Crystal; Space group; Case; experimental value; Theory; Remark; Volume [Å³/atom]
BaNi2P2O8; #148; ε_biax = +0.5% in the (10-10) plane; unstrained BaNi2P2O8 (R-3): volume 11.98 Å³/atom (173 K, diffraction); DFT-PBEsol; -; 11.8
TiCoGe; #189; -; -; DFT-PBEsol; -; 13.3
BaTiO2S; P4/mmm; -; -; PBEsol+U; -; 16.1
Ta2Mo2O11; #166; -; -; PBE+D3(BJ); -; 15.7
CuLi2F3; #71; at 4.5 gigapascals; -; r2SCAN+D3(BJ); -; 8.7
Sr2ZrSnO6; #25; -; -; rigid-ion Morse (force field); doubtful; 14.0
Sn; #129; -2% axial strain in the [001] direction; unstrained Sn (I41/amd): volume 27.05 Å³/atom (diffraction); DFT (LDA); -; 26.7
TaNbC2; R-3m; at 6 GPa; -; DFT-PBEsol; -; 10.8